{"compound": "cadmium selenide (CdSe)", "space_group": "#136", "system": "+3.6% shear deformation between [110] and [001]", "method": "TASK", "theoretical bandgap [eV]": 2.1, "expt.": "unstrained CdSe (wurtzite, P63mc): band gap = 1.73 eV (at Γ)"}
{"compound": "Ba2BiNbO6", "space_group": "#12", "method": "PBEsol", "theoretical minimum vertical band gap [eV]": 2.041, "expt.": "Ba2BiNbO6 (double perovskite, R-3): smallest direct gap = 3.24 eV (film, UV-vis transmission and reflection)"}
{"compound": "Cs3Na3H4F2", "space_group": "Amm2", "method": "vdW-DF2", "effective mass of electrons [m₀]": 1.03}
{"compound": "Na2LiVS2Se2", "space_group": "#3", "method": "PBEsol", "isotropic shear modulus μ (Hill approximation) [GPa]": 3.45, "Hill Young's modulus EH [GPa]": 9.20, "highest Γ-point phonon frequency of the simulation cell [cm^-1]": 499.3, "energy of mixing ΔE_mix (reference states: Li3VS2Se2 and Na3VS2Se2, both in space group Cmm2) [meV atom⁻¹]": -4.325, "polycrystalline longitudinal sound velocity [km s⁻¹]": 2.697}